MACE-MPA-0 (machine-learned potential) predicts that COTi$_2$ in R3m has a formation energy per atom of -1.77 eV atom⁻¹.
DFT (r2SCAN) gives NbVTa2 in Fm-3m (on the lattice of NbVMo2) a ρ(300 K) of 16.8 μΩ-cm.
DFT (r2SCAN) gives IrPdSi in F$\bar{4}$3m a lattice constant a of 5.627 Å, a crystal density of 12.18 g/cm3 and a mean nearest-neighbour distance of 2.437 Å.
DFT (r2SCAN) gives NbCo2Zn in Fm-3m a near-Fermi-level density of states (DOS, window half-width ≈ 0.2 eV) of 0.473 states/eV per atom, a mean Fermi velocity ⟨v$_F$⟩ of 3.170 10⁵ m/s, a spin polarisation of the electronic states near the Fermi level of 66.14 % and a highest spin moment of any atom of 0.794 μ_B.
DFT (PBEsol) predicts that Li2MgZnH6 in R3 has a min. optical phonon freq. at Γ (imag. as negative) of 143.8 cm⁻¹, an average high-frequency dielectric constant of 5.118, an isotropically averaged refractive index n(λ → ∞) of 2.262 and a birefringence Δn (n$_e$ − n$_o$) of 0.039.
HSE12+SOC gives MgRh$_4$Sc in F$\bar{4}$3m a calculated band gap of 0.00 eV.
DFT (PBEsol) gives Al$_3$BN$_2$P$_2$ in P$\bar{4}$m2 (remark: doubtful: the gap is so narrow that the bands may be inverted) an average electron effective mass of 0.37 m₀.
DFT (r2SCAN) predicts that AlAsGaSb in P3m1 (-3.6% biaxial strain parallel to (0001)) has an ε$_⊥$ (normal to the (0001) plane) of 1.535 %.
DFT (r2SCAN) gives Bi$_5$O$_{12}$SbW in P1 (+4.5% biaxial strain parallel to (010)) (remark: without LO-TO splitting) a highest Γ-point phonon frequency of 837 cm⁻¹.
PET-OMAD-S (machine-learned potential) predicts that Ge$_2$Mg$_3$PtZn$_3$ in P$\bar{6}$2m has a Hill shear modulus of 15.80 GPa, a modulus of elasticity (Hill average) of 44.45 GPa, a C11 of 99.12 GPa, a C12 of 65.12 GPa, a C13 of 68.76 GPa and a C33 of 116.3 GPa.
rVV10 predicts that HgSeSnTe in P6$_3$mc has a V/N of 34.8 Å³/atom.
DFT (PBEsol) gives AlIr$_2$Sn$_2$ in P$\bar{3}$m1 a near-Fermi-level density of states (DOS, window half-width ≈ 0.2 eV) of 0.235 states/eV per atom, a Hill shear modulus of 55.73 GPa, a modulus of elasticity (Hill average) of 149.8 GPa, a C11 of 220.5 GPa, a C12 of 125.7 GPa and a C13 of 129.0 GPa.
TM gives La$_2$O$_3$Y in P$\bar{3}$m1 a formation energy per atom of -3.02 eV atom⁻¹.
HSE06+D3 predicts that nitrogen in P6$_3$/mmc (+4.5% uniaxial deformation along [11$\bar{2}$0], cell otherwise fixed) (remark: without LO-TO splitting) has a highest Γ-point phonon frequency of 2555 cm⁻¹. As measured, unstrained N2 (Pa-3) has a highest zone-centre phonon of 2328 cm⁻¹ (Raman).
vdW-DF2 gives B$_2$Ga$_2$N$_3$Sb in R3m a V/N of 13.1 Å³/atom.
SCAN gives GaAl3As3Sb in P3m1 a V/N of 24.3 Å³/atom.
HISS gives gamma-TiAl in P4/mmm (-3% uniaxial strain along [001]) a V/N of 15.8 Å³/atom.
hybrid DFT (HSE06) predicts that FMnSe in P3m1 has a calculated band gap of 0.00 eV.
AM05 predicts that CsCl-type GaRh has a near-Fermi-level density of states (DOS, window half-width ≈ 0.2 eV) of 0.417 states/eV per atom and a mean Fermi velocity ⟨v$_F$⟩ of 4.733 10⁵ m/s.
HSE12 predicts that Ir4Cu3 in R3 (at 20 GPa) has a calculated band gap of 0.00 eV.
DFT (PBEsol) gives Ag$_3$C$_3$N$_3$STe$_2$ in Cm (remark: doubtful: it relaxed to a cell whose proportions differ from the given one's by over 8%) a V/N of 25.8 Å³/atom.
LMBJ predicts that FHgK in P4/nmm has a hole effective mass m$_h$* harmonically averaged over directions of 0.279 m₀.
WC predicts that CCa$_2$La$_4$NSn$_2$ in I4/mmm has a calculated band gap of 0.00 eV.
HSE06+D3(BJ) predicts that 3R-niobium disulfide (biaxially strained by +1% in the (0001) plane, cell otherwise fixed) has a min. optical phonon freq. at Γ (imag. as negative) of 232.8 cm⁻¹.